EAM (force field) run on Au2Ag3 (R-3m) (remark: without LO-TO splitting) finished: highest Γ-point phonon frequency = 156 1/cm
r²SCAN run on B1 hafnium mononitride, -0.8% [111] uniaxial strain finished: atomic volume = 12 Å3/atom; vs experiment: unstrained HfN (Fm-3m): volume = 11.53 Å³/atom (diffraction)
HSE06 run on Sc4Au3In (R-3m), (10-10) plane strained biaxially by -1% finished: density of states N(E) averaged over approximately E_F ± 0.2 eV = 0.491 states/eV per atom, total energy per atom referenced to zero strain = 1.975 meV/atom, avg. in-plane stress (+ = tension) = -1.623 GPa
PBEsol run on Ca2NiPtN (P4/mmm) finished: elastic constant C33 = 323.6 GPa, elastic constant C44 = 36.29 GPa, polarization-averaged intraband plasma energy = 3.638 eV, unscreened plasma energy in the basal plane = 1.507 eV, c-axis unscreened plasma energy = 5.929 eV, direction-averaged ρλ = 18.75 10⁻¹⁶ Ω m²
r2SCAN+rVV10 run on ordered Sn0.5Si3Ge2.5C (R3m) finished: atomic volume = 19 Å3/atom
LDA run on MgSn2As2 (Cmc2_1) (remark: doubtful: it includes the strain energy of another functional's geometry) finished: formation energy = -0.1 eV per atom
PBEsol run on tetragonal Rh2CoSb finished: density of states N(E) averaged over approximately E_F ± 0.2 eV = 0.559 states/eV per atom, Fermi velocity averaged over the Fermi surface = 3.739 10⁵ m/s, DOS spin polarization near E_F = -25.06 %, maximum local spin moment = 1.605 μ_B; vs experiment: ordered moment = 1.95 μB (single crystal, for Co, 25 K, XMCD sum rules)
LDA+SOC run on ZnSiAs2 (R3m), at 6 GPa finished: density of states N(E) averaged over approximately E_F ± 0.2 eV = 0.151 states/eV per atom, Fermi velocity averaged over the Fermi surface = 4.485 10⁵ m/s
SevenNet-0 (machine-learned potential) run on ZnRhF6 (R-3), (0001) plane strained biaxially by +1.6% (remark: without LO-TO splitting) finished: highest Γ-point phonon frequency = 586 1/cm
LDA run on TaZn2Sb (I-4m2) finished: density of states N(E) averaged over approximately E_F ± 0.2 eV = 0.194 states/eV per atom, Fermi velocity averaged over the Fermi surface = 3.729 10⁵ m/s
HISS+SOC run on VWPt6 (P-6m2) finished: density of states N(E) averaged over approximately E_F ± 0.2 eV = 0.271 states/eV per atom
PBEsol run on Ti6Al3C2N (Cm), (010) plane strained biaxially by -1.2% (remark: without LO-TO splitting) finished: highest Γ-point phonon frequency = 714 1/cm
PBEsol run on Hf2MoTl (Cmmm) finished: density of states N(E) averaged over approximately E_F ± 0.4 eV = 0.581 states/eV per atom, Γ-point frequency of the computational cell's topmost phonon branch = 206.7 1/cm
LDA run on SrPbS2 (P4/mmm) finished: atomic volume = 26 Å3/atom
HSE12s+SOC run on Mg3Ir2RhSn3 (P-62m) finished: density of states N(E) averaged over approximately E_F ± 0.2 eV = 0.365 states/eV per atom
PBEsol run on Al5P3BiSb (R3m), strained +1.8% in shear between [1-100] and [0001] finished: density of states N(E) averaged over approximately E_F ± 0.2 eV = 0.093 states/eV per atom, total energy per atom referenced to zero strain = 0.657 meV/atom, shear stress component = 0.483 GPa